First-principles data

SrAu₂GaSn in I4̄m2 by LDA → calculated Eg 0.00 eV
In₆GaAlP₈ in R3m by PBEsol (remark: without LO-TO splitting) → maximum zone-center phonon frequency (no LO-TO splitting) 437 cm^-1
GaTe in R-3m, +0.75% uniaxial strain along [11-20] by rev-vdW-DF2 (remark: doubtful: the gap is so narrow that the bands may be crossed or inverted) → calculated minimum direct band gap 0.309 eV; vs experiment: GaTe (P63/mmc): smallest direct gap = 1.45 eV (film, optical transmission)
Ir2SbAsTe2 in Pm by MACE-MPA-0 (machine-learned potential) → volume per atom 22.3 Å^3/atom
MgZn₃STe₃ in Amm2 by r²SCAN → conduction-band effective mass 0.15 m0
PtAu₄ in I4/m, under biaxial strain of +1.5% in the (100) plane, other dimensions fixed by PBEsol → density of states N(E) averaged over approximately EF ± 0.2 eV 0.338 states/eV per atom, strain energy Es 8.998 meV/atom, half-trace of the in-plane stress tensor (compression negative) 5.522 GPa
3R-NbSe₂ by r²SCAN+D3(BJ) (remark: without LO-TO splitting) → maximum zone-center phonon frequency (no LO-TO splitting) 285 cm^-1
Mg4Mn4Sn2SiGe in Imm2 by r²SCAN → mean separation ⟨d⟩ between tin and its 4 closest neighbors 2.739 angstrom